Within VASP (PBE), Al in Cu at 620 °C is found to have an impurity–vacancy exchange barrier of 0.582 eV, an Ω_rel of the solute of 3.19 Å^3, an activation energy for solute diffusion of 1.85 eV and a log base 10 of the solute diffusivity in square centimeters per second of -12.21.

yttrium dioxycarbonate in Cm was studied in r²SCAN, where its donor level depth EC − ED (hydrogenic model) equals 168.08 meV, its aB* of a hydrogen-like donor equals 3.7 Å and its static dielectric constant for point-charge screening equals 12.7.

As measured, NaOH (Cmcm) has a density of 2.03 g/cm³ and a cohesive energy of 999.75 kJ/mol, or 3.4539 eV per atom (enthalpy of atomisation at 298 K). α-NaOH in Cmcm was studied in r²SCAN, where its mass density equals 2.11 g cm⁻³, its E_hull (compound itself excluded from the hull) equals 9 meV atom⁻¹ and its cohesive energy equals 3.52 eV atom⁻¹.

When AgCuS (room-temperature orthorhombic (beta), Cmc21) is measured, the band gap is 0.9 eV (optical diffuse reflectance). Within HSE06, copper silver sulfide in Cmcm is found to have a calculated direct gap Eg^dir of 1.04 eV.

Ir3Li in Imm2 was studied in PBE, where its E_form equals -0.18 eV atom⁻¹.

Within PET-MAD corrected by r²SCAN+rVV10, by classical dynamics, K2Cu5Te5 in Cmcm (element: Cu, temperature: 600, vacancies: 0) (remark: an upper limit) is found to have a log Dtr (or upper bound) for Cu in the ideal lattice at T = 600 K of -8.14 log₁₀ of cm²/s.

Within r²SCAN, Ba2Pd2As in Immm is found to have an E_form of -0.82 eV atom⁻¹.

Ba2ZnTeO6 in R-3m was studied in HSE06, where its calculated direct gap Eg^dir equals 3.90 eV.

Ir3Sc2Si5 in C2/c was studied in r²SCAN, where its cell volume per atom equals 15.6 A^3/atom.

When Tl2Sn2S5 (C2/c) is measured, the band gap is 1.17 eV. Tl2Sn2S5 in C2/c was studied in HSE06, where its calculated bandgap energy equals 2.12 eV.

O2PoY2 in I4/mmm was studied in HSE06, where its cell volume per atom equals 19.7 A^3/atom.

When Ca2SiO4 (Pna21) is measured, the density is 3.14 g/cm³ (α'L). Within r²SCAN, calcium orthosilicate in Pna2_1 is found to have a mass density of 3.17 g cm⁻³ and a cohesive energy of 6.19 eV atom⁻¹.

Within r²SCAN, La2O4Zn in I4/mmm is found to have a cell volume per atom of 14.7 A^3/atom.

Within r²SCAN, CsScW2O8 in P-3m1 is found to have a stabilization energy due to electron self-trapping of 0.43 eV, a self-trapped electron level depth of 1.77 eV and an E_CBM − E_level for an electron self-trapped on tungsten of 1.77 eV.

Au3O4P in C2/c was studied in r²SCAN, where its mass density equals 8.93 g cm⁻³, its E_hull (compound itself excluded from the hull) equals 187 meV atom⁻¹ and its cohesive energy equals 4.02 eV atom⁻¹.

The (21-30) surface of HfZr2 in P6/mmm was studied in r²SCAN, where its specific surface energy equals 2.06 J/m².

LuYO2Cl2 in P4mm was studied in r²SCAN, where its cell volume per atom equals 16.5 A^3/atom.

Within VASP (PBEsol with hybrid band edges), ZnTe with Li impurities at 10^18 cm⁻³, grown at 925 °C under conditions corresponding to 1 on a scale from anion-poor (0) to anion-rich (1) (remark: in holes, at the solubility limit) is found to have a doping limit in cm⁻³ (log10) of 18.77.

O6Pb3Ti in R3 was studied in rev-vdW-DF2, where its E_form equals -1.72 eV atom⁻¹.

Pd(100)|MgO|MgO|NiO at +1.5% strain was studied in VASP (PBE+U), where its electron work function equals 4.05 eV, its ordering energy E_order equals 62.2 meV, its film force per width F/w equals -11.7 N/m and its work of separation equals 0.781 J/m².

Within VASP (mBJ), 20 µm of 3C-SiC, doped to 4e15 cm⁻³ (remark: an upper limit) is found to have a log₁₀ J_tun at breakdown of -20 A/cm².

Within r²SCAN, AuOZr3 in Cmcm is found to have a cell volume per atom of 17.5 A^3/atom.

Within DD-r²SCANH with spin-orbit coupling, Ba2Br4·H2O in Pmm2 is found to have a difference between the lowest direct and fundamental band gaps (E_dir − Eg) in DD-r2SCANH of 0.00 eV.

N3Th2V in Immm was studied in r²SCAN, where its cell volume per atom equals 14.8 A^3/atom.

Within r²SCAN, LaTa7W2 in P4/nmm is found to have an E_form of 0.03 eV atom⁻¹.

450 °C-annealed AlSb with a GaSb content of 28% and zinc doping of 10^19.35 cm⁻³ (growth conditions: 700 °C, anion share 0.7, 10^−1 bar hydrogen) was studied in our DFT code (r²SCAN) (remark: in holes, at the solubility limit), where its doping limit in cm⁻³ (log10) equals 20.62.

ZnO grown in a hydrogen ambient (10^0 bar, 1150 °C, anion share 0.95) with Li at a doping level of 10^18.1 cm⁻³ and given a post-growth anneal at 900 °C was studied in our DFT code (r²SCAN) (remark: hydrogen from H2 or its compound with the anion, whichever gives it the lower chemical potential; an upper limit), where its log10 of the compensating charge density in e/cm³ equals 12.

Experiment gives Pt3Y (Pm-3m) a volume of 16.93 Å³/atom (diffraction). Pt3Y in R-3m was studied in r²SCAN, where its cell volume per atom equals 17.3 A^3/atom.

Cu2O (Na doping 10^18.5/cm³, S doping 10^20/cm³, growth temp. 900°C, anion share 1) was studied in VASP (PBEsol with hybrid band edges), where its acceptor depth equals 0.145 eV.

polycrystalline Cu containing 0.09% Ta (grain size 40 nm, Σ5(100) twist boundaries) was studied in PBE activation and segregation energies in a Korhonen-type stress, solute and void model, where its base-10 logarithm of the lifetime in hours equals 3.11.

CsP2Rh2 in I4/mmm was studied in r²SCAN, where its E_form equals -0.87 eV atom⁻¹.

AlCuSiTe4 in I-4 (gap: HSE06, wavelength: 589, thickness: 500) was studied in r²SCAN+rVV10 with independent particles and HSE06's gap, where its spread in the absorption edge across light polarizations equals 0.18 eV, its α(589 nm) equals 11.19 per μm, its theoretical maximum solar cell efficiency for a film 500 nm thick equals 22.9 % and its ion-clamped dielectric constant within the independent-particle approximation (IPA) equals 9.21.